Calculated properties

At the r2SCAN+rVV10 level, ordered Sn₀.₁₂₅Si₀.₈₇₅ [P4̄3m, #215] shows a theoretical bandgap of 0.35 eV. According to HSE, Rh2O3(II)-type Al₂O₃ has a theoretical bandgap of 7.50 eV. In the lab, Al2O3 (α, R-3c) shows a band gap of 8.7 eV (single crystal). At the r²SCAN level, W₃₁Ru [Fm3̄m, #225] shows a theoretical bandgap of 0.00 eV. At the HSE level, Si23CSe48 [C2] shows a theoretical bandgap of 2.31 eV. At the HSE level, Gd₂O₃ [Ia3̄, #206] shows a theoretical bandgap of 5.15 eV. Experiment gives it a band gap of 5.3 eV (approximate). According to HSE, Sr₂OI₂ [Ibam, #72] has a theoretical bandgap of 4.42 eV. According to HSE, InAsSe [Pm, #6] has a theoretical bandgap of 1.49 eV. According to HSE, Na₂PdSe₂ [Cmc2₁, #36] has a theoretical bandgap of 1.53 eV. According to HSE, Tl2O3 [Ia-3] has a theoretical bandgap of 0.26 eV. When Tl2O3 (Ia-3) is measured, the band gap is 1.4 eV (degenerate n-type). At the r2SCANh level, Ag₂CdSiS₄ [Pmn2₁, #31] shows a theoretical bandgap of 2.18 eV. In experiments on Ag2CdSiS4 (Pmn21), the band gap is 2.56 eV (powder, diffuse reflectance). At the HSE level, CsLuMgTe₃ [Cmcm, #63] shows a theoretical bandgap of 2.48 eV. At the r²SCAN level, Ba₂TiS₄ [Pnma, #62] shows a theoretical bandgap of 2.44 eV.